Calculated properties

Experimentally, MgO (Fm-3m) has an electron affinity of 1 eV. With HSE06, we obtain for a (001) slab of MgO (d_slab = 12.6 Å) a CBM depth below vacuum of 1.37 eV.
With SCAN, we obtain for a free-standing 2D crystal of InSb3Se4S2 (remark: doubtful) a CBM depth below vacuum of 4.55 eV.
Experiment gives InSe (layered, R3m) an electron affinity of 4.45 eV (few layers). With r2SCAN+D3(BJ), we obtain for a sheet of monoclinic InSe (C2/m) (2 layers) a CBM depth below vacuum of 3.80 eV.
Calculations on a (101) slab of tetragonal Cu2HgI4 (d_slab = 5.4 Å) with LDA yield a CBM depth below vacuum of 3.54 eV.
With AM05, we obtain for a (100) slab of InPb4Te5 (No. 139) (d_slab = 9.0 Å) a CBM depth below vacuum of 3.86 eV.
When GeTe (R3m) is measured, the electron affinity is 4.2 eV (2e+20 carriers per cm³, from Al-Al2O3-GeTe junction, tunnelling). Calculations on the (11-20) surface of alpha-GeTe (R3m) (16.9 Å film) with r²SCAN yield a CBM depth below vacuum of 4.09 eV.
With PBE, we obtain for a (001) slab of black ZnP2 (d_slab = 3.7 Å) a CBM depth below vacuum of 4.49 eV.
In the lab, GaSe (phase not stated) shows an electron affinity of 3.35 eV. Calculations on a free-standing 2D crystal of 3R-GaSe (3 layers thick) with HSE06@PBE yield a CBM depth below vacuum of 3.72 eV.
Calculations on a (11-20) slab of GaAlP2 (No. 156) (d_slab = 9.7 Å) with PBE yield a CBM depth below vacuum of 3.93 eV.
With PBEsol, we obtain for a (10-10)-oriented film of KSnAs (ca. 7 Å thick) a CBM depth below vacuum of 2.78 eV.
Calculations on a free-standing 2D crystal of WO2 (No. 194) (2 layers thick) with rev-vdW-DF2 yield a CBM depth below vacuum of 5.27 eV.
Calculations on a free-standing 2D crystal of BiSbSe2Te (No. 160) (2 layers thick) with PBE+D3(BJ) yield a CBM depth below vacuum of 4.73 eV.